GGA-PBE gives a nanosheet of hafnium pentatelluride [Cmcm] (2 layers) a calculated electronic band gap of 0.0 eV. When bulk HfTe5 (Cmcm) is measured, the band gap is 0.01 eV (single crystal, 4.2 K, magneto-infrared Landau level spectroscopy).
GW (G₀W₀@PBE) gives Ba2TiSnO6 [Fm-3m] a calculated electronic band gap of 4.9 eV.
GGA-PBEsol gives the (11-20) surface of alumina [R3m] (9.0 Å film) a calculated electronic band gap of 3.3 eV. In the lab, bulk Al2O3 (α (corundum), R-3c) shows a band gap of 9.0 eV (approximate value).
revPBE gives titanium nitride a calculated electronic band gap of 0.0 eV. Measurements on TiN (Fm-3m) find a band gap of 0 eV (rock-salt (B1), a metal, no gap).
HSE06@PBE predicts that the (100) surface of GeZrO4 [Cmmm] (13.1 Å film) has a calculated electronic band gap of 2.8 eV.
r²SCAN predicts that the (010) surface of TiNb2N3 [Cmcm] (7.6 Å film) has a calculated electronic band gap of 0.0 eV.
HSE06@PBE gives ordered Mg0.5Hg0.5S [R3m] a calculated electronic band gap of 1.6 eV.
HSE06@PBE predicts that a nanosheet of GeBiSbSe4 has a calculated electronic band gap of 1.1 eV.
PBE0@PBE gives a nanosheet of Ge5SiP6 [Cm] (2 layers) a calculated electronic band gap of 1.9 eV.
GW (G₀W₀@PBE) gives NaLiNb2O6 [R3] a calculated electronic band gap of 4.6 eV.
HSE predicts that a (001)-oriented film of titanium dioxide (about 9 Å thick, with S for the outermost O) has a calculated electronic band gap of 3.2 eV.
DFT-LDA predicts that the (100) surface of ordered NiGe0.5Si0.5 [P2_1] (9.2 Å film) has a calculated electronic band gap of 0.0 eV.